PBE0+D3(BJ)-ATM gives a (110)-oriented rutile TiO2 surface (space group P4_2/mnm) (16.2 Å thick film) an electron affinity χ of 4.83 eV. As measured, TiO2 (rutile, P42/mnm) has an electron affinity of 4 eV (single crystal, derived from Au barrier height, assuming effective mass 9 m0, Au Schottky barrier).
PBE predicts that C substituting for N (next to 3 Al and 1 In) in AlInN2 (space group R3m) (7.14% C) has a theoretical widest band gap in the vicinity of the Fermi level of 1.065 eV and a theoretical E_gap (HOMO-LUMO) of 0.000 eV. Measurements on Al0.5In0.5N (alloy, wurtzite, P63mc) find an optical gap of 2.56 eV (film, sputtered on sapphire, degenerate n-type 10^20-10^21 cm-3, Burstein-Moss shifted).
r2SCAN gives a (010)-oriented CoNiB surface (space group Ima2) (4.9 Å thick film) (remark: doubtful: it includes the strain energy of another functional's geometry) a surface formation energy of 2.92 J/m^2.
r2SCAN gives Ge5C7 (space group Cm) an average volume per atom of 12.3 Å³ per atom.
PBE+rVV10L gives the (001) surface of LuTaO4 (space group P2/c) (10.5 Å film) an ionization potential (IP) of 6.58 eV.
revTPSS gives fcc Ti an electronic DOS in a window of about ±0.4 eV centered on the Fermi energy of 1.663 states/eV per atom, an isotropically averaged Drude plasma energy of 5.725 eV and an orientationally averaged ρλ figure of merit of 5.618 10⁻¹⁶ Ω m². When Ti (P63/mmc) is measured, the plasma energy is 2.52 eV (Drude fit by eye to infrared optical constants).
r2SCAN gives SnGe2N4 (space group P2_1/m) an electron band mass of 0.20 m0.
PBE gives Cd3SSeTe (space group Imm2) a m_h* (harmonic average over directions) of 0.151 m0.
PBE predicts that a (0001)-oriented beta-Ge3N4 surface (7.8 Å thick film) has a surface formation energy of 1.93 J/m^2.
RPBE predicts that ordered PdSe1.5S0.5 (space group P2_1) (remark: doubtful: it includes the strain energy of another functional's geometry) has a formation enthalpy of -0.18 eV per atom.
PBE+D3(BJ) gives a Cd substitutional on Al in GaAlO3 (space group P-1) (1/6 substitution) a total magnetic moment per cell of 0.999 μB and a largest on-site spin moment of 0.083 μB.
PBE predicts that neutral B in an interstitial position in NaIn2 (space group P6/mmm) (Na-rich limit, 36-atom supercell) (remark: doubtful) has a formation energy E_f of 2.28 eV.
LAK gives the (100) surface of NaNO2 (space group Imm2) (5.3 Å film) (remark: doubtful: it includes the strain energy of another functional's geometry) a surface formation energy of 0.33 J/m^2.
LDA gives a neutral Hf vacancy (site 1 of 3) in ordered Hf0.75Zr0.25O2 (space group P1) (24-site supercell) (remark: doubtful: the moment doesn't fit the electron count, so bands are partly filled on this k-mesh) a theoretical widest band gap in the vicinity of the Fermi level of 3.768 eV and a theoretical E_gap (HOMO-LUMO) of 0.000 eV.
PET-OMat-S (machine-learned potential) gives Al substituting for Zn (site 1 of 2) in Zn2HfSnO6 (space group R3) (1 in 8) a substitutional energy of -2.90 eV.
rVV10 gives a Ga substitutional on Cd in CdAs2 (space group I4_122) (1/8 substitution) (remark: doubtful: it includes the strain energy of another functional's geometry) a substitutional energy of 0.10 eV.
PBEsol gives NaZnSb (space group P4/nmm) an electronic DOS in a window of about ±0.2 eV centered on the Fermi energy of 0.113 states/eV per atom.
r2SCAN gives Sn2GeSeTe2 (space group P3m1) an electron band mass of 0.26 m0.
r2SCAN+D4 predicts that a sheet of In4TeSeS2 (space group Pm) (1 layer) has an electron band mass of 0.23 m0.
PBE+D3 predicts that a (0001)-oriented LiAg2 surface (space group P-3m1) (20.4 Å thick film) has an electronic DOS in a window of about ±0.2 eV centered on the Fermi energy of 0.277 states/eV per atom.
LDA gives a (100)-oriented SrLaCuO4 surface (space group I4mm) (3.8 Å thick film) a surface formation energy of 1.12 J/m^2.
PBE+D3(BJ) gives a 2D sheet of epsilon-InSe (2L) a mean NN distance of 2.661 Å, a height difference Δz between the highest and lowest atoms of 13.70 Å and a mean interlayer d-spacing of 8.322 Å.
rev-vdW-DF2 gives Mo3ReS5Te3 (space group Pm) a crystallographic density D_x of 6.831 g/cm3, a mean NN distance of 2.489 Å, a lattice parameter a of 5.700 Å, a lattice parameter b of 3.323 Å, a c of 13.05 Å and an angle β between the conventional lattice vectors a and c of 90.13 °.
PET-OMat-S (machine-learned potential) gives a (10-10)-oriented B8 MgTe surface (14.7 Å thick film) a surface formation energy of 0.39 J/m^2.
WC gives a (11-20)-oriented Zn2AsBr surface (space group R3m) (4.0 Å thick film) an electron affinity χ of 3.15 eV.
PET-MAD-S 1.6 (machine-learned potential) predicts that Ge3Si2C (space group Imm2) has an incompressibility of 98 GPa.
PBEsol predicts that a neutral Bi-on-Te antisite (next to 3 Bi) in a sheet of GeBiSbTe4 (relative to the pure elements, supercell of 28 atoms) has a formation energy E_f of 0.74 eV.
r2SCAN gives a neutral Al-on-Sc antisite in Sc2AlN3 (space group I4/mmm) (relative to the pure elements, supercell of 30 atoms) (remark: doubtful: it includes the strain energy of another functional's geometry) a formation energy E_f of 1.80 eV.
HSE06@PBE predicts that a (100)-oriented GaAl2As3 surface (space group I-4m2) (6.1 Å thick film) has an ionization potential (IP) of 5.65 eV.
PBE predicts that neutral interstitial Ge in ordered Si0.5Ge0.5 (space group P2_1/m) (biaxially strained by +2% in the (001) plane ({110} in cubic notation), cell of 64 atoms, germanium-rich conditions) (remark: doubtful: it includes the strain energy of another functional's geometry) has a formation energy E_f of 3.58 eV.
LDA gives a (11-20)-oriented Si3C surface (space group R3m) (6.6 Å thick film) (remark: doubtful: it includes the strain energy of another functional's geometry) a surface formation energy of 1.23 J/m^2.
PBE gives a (010)-oriented GaAl2P2As surface (space group Imm2) (11.8 Å thick film) a surface formation energy of 0.92 J/m^2.